First-principles data

KScTi<sub>2</sub>O<sub>6</sub> (Imm2, No. 44) / HSE06 / computed band gap: 3.85 eV
LaTaO<sub>4</sub> (P2/c, No. 13) / SOGGA / computed band gap: 3.87 eV
ZrAg2In4 (P4/mmm) / HISS / computed band gap: 0.00 eV
fluorite-type PtSn<sub>2</sub>, +1% isotropic strain within the (111) plane / HSE06 / computed band gap: 0.00 eV
KRbLaYTe<sub>4</sub> (P2/m, No. 10), +1.6% equibiaxial strain in (001), other strain components zero / DD-RSH-CAM / computed band gap: 2.64 eV
AlS (C2/m) / HSE06+D3(BJ) / computed band gap: 2.00 eV
CsKZnSiTe<sub>4</sub> (I222, No. 23) / HSE06 / computed band gap: 1.87 eV
TlLiCa<sub>3</sub>O<sub>4</sub> (Cm, No. 8) / HSE06 / computed band gap: 3.27 eV
Al<sub>2</sub>NiSi (P6<sub>3</sub>/mmc, No. 194) / PBEsol / computed band gap: 0.00 eV
Ca<sub>4</sub>Cu<sub>4</sub>As<sub>2</sub>BiSb (Imm2, No. 44) / PBEsol / computed band gap: 0.00 eV
NbAs (R3m), on the lattice of ZrAs / r²SCAN / computed band gap: 0.00 eV [experiment: unstrained NbAs (I41md): band gap = 0 eV (a metal, no gap)]
Al5PSb4 (I-4), on the lattice of Ga5PSb4 / r²SCAN / computed band gap: 1.48 eV
ordered Sc<sub>0.2</sub>Al<sub>0.8</sub>N (I-4m2, No. 119) / LDA / computed band gap: 2.47 eV [experiment: Sc0.2Al0.8N (alloy, P63mc): band gap = 5.0 eV (film, absorption edge from spectroscopic ellipsometry)]
Ba2GaO3Cl (P4/nmm), on the lattice of Ba2InO3Cl / sX-LDA / computed band gap: 2.71 eV
RaZrO<sub>3</sub> (Pm-3m, No. 221) / HSE06 / computed band gap: 4.71 eV
Mg<sub>2</sub>HfZr<sub>7</sub>Zn<sub>2</sub> (I4mm, No. 107), uniaxially strained by +2% along [001] / HSE06 / computed band gap: 0.00 eV
ZnPbP<sub>2</sub> (I-42d, No. 122) / PBE0 / computed band gap: 1.16 eV
ZnGa<sub>2</sub>SnN<sub>4</sub> (I-4, No. 82) / HISS / computed band gap: 2.91 eV
Sr<sub>2</sub>Pd<sub>3</sub> (Immm, No. 71) / PBEsol+SOC / computed band gap: 0.00 eV
Ba<sub>3</sub>Ca<sub>4</sub>O<sub>7</sub> (Immm, No. 71) / DSH / computed band gap: 5.33 eV
LiO<sub>2</sub> (P2<sub>1</sub>/c, No. 14) / SCAN / computed band gap: 0.62 eV
PbCd3Se3Te (Pmm2), -3% biaxial strain in the (010) plane / PBEsol / computed band gap: 1.27 eV
Cu2HgSnTe4 (I-42m) / HISS / computed band gap: 0.79 eV
AuAgSn (P4/nmm, No. 129) / HSE06 / computed band gap: 0.00 eV